First-principles data

crystal & space group & system & theory & remark & E_vac − E_F [eV] & measured \\
\hline
NiTiSi4(11-20) surface & R-3m & thickness t = 7.3 Å & GGA-PBEsol & - & 4.58 & - \\
OsCaBa2O6(110) surface & Fm-3m & thickness t = 9.0 Å & GGA-PBE & - & 3.59 & - \\
PtCoFe(100) surface & Imm2 & thickness t = 3.9 Å & GGA-PBEsol & - & 4.79 & - \\
CrMoCN & P3m1 & (11-20) surface, 8.4 Å film & LDA & doubtful & 4.66 & - \\
CdO & Fm-3m & (001) surface, 4.7 Å film & GGA-PBEsol & doubtful & 5.01 & - \\
WNbS2Se2 & Cm & free-standing 2D crystal, 1-layer-thick film & PBE+D3(BJ) & doubtful & 5.76 & - \\
Pt2NiCuAl5 & P3m1 & (11-20) surface, 8.1 Å film & GGA-PBEsol & - & 4.60 & - \\
RuGe(110) surface & Pm-3m & thickness t = 12.7 Å & GGA-PBEsol & - & 4.95 & - \\
beta-FeB(001) surface & - & thickness t = 4.0 Å & GGA-PBE & - & 4.76 & FeB (Pnma): work function 3.6 eV \\
tetragonal Al3Zr(100) surface & - & thickness t = 10.0 Å & LDA & - & 4.45 & Al3Zr (phase not stated): work function 3.31 eV (1400 K, approximate) \\
6R-TaSe2 & R3m & free-standing 2D crystal, 4L & GGA-PBE & doubtful & 5.37 & TaSe2 (P63/mmc): work function 5.5 eV (film, 4 layers, in-situ ultraviolet photoemission) \\
NbNaSeS(11-20) surface & P-6m2 & thickness t = 3.4 Å & LDA & doubtful & 4.21 & - \\
ordered Zr0.5Ti0.5Ge0.5Si1.5(100) surface & C2 & thickness t = 6.6 Å & r²SCAN & - & 4.11 & - \\
VTiS2(010) surface & Pmc2_1 & thickness t = 5.8 Å & LDA & - & 2.43 & - \\
GeSb2Se4(11-20) surface & R-3m & thickness t = 5.7 Å & GGA-PBEsol & doubtful: the cell's symmetry or starting geometry may have kept it from a lower structure & 5.11 & - \\
dhcp Pd(10-10) surface & - & thickness t = 4.7 Å & rSCAN & - & 5.30 & Pd (Fm-3m): work function 4.98 eV \\
Ga3NAs2(100) surface & I-4m2 & thickness t = 7.6 Å & RPBE & - & 4.43 & - \\
4H-NbSe2 & P-6m2 & sheet, 2 layers & PBE+D3(BJ) & - & 5.56 & NbSe2 (P63/mmc): work function 5.9 eV \\
SbTe2I(001) surface & Pmma & thickness t = 17.0 Å & r²SCAN & - & 5.07 & - \\
Ga2TeSe & - & Cd substituting for Ga (next to 1 Ga and 3 Te) in a sheet, 12.5% Cd & r²SCAN & doubtful & 5.74 & - \\
half-Heusler BiPtLu(110) surface & - & thickness t = 4.6 Å & LDA & - & 3.87 & - \\
PbMg5(10-10) surface & P-62m & thickness t = 14.5 Å & GGA-PBEsol & - & 3.50 & - \\
Sb & - & (0001)-cut slab, thickness t ≈ 15 Å & LDA & - & 4.46 & - \\
NiAl & - & (110) film, about 10 Å thick & GGA-PBEsol & - & 4.85 & - \\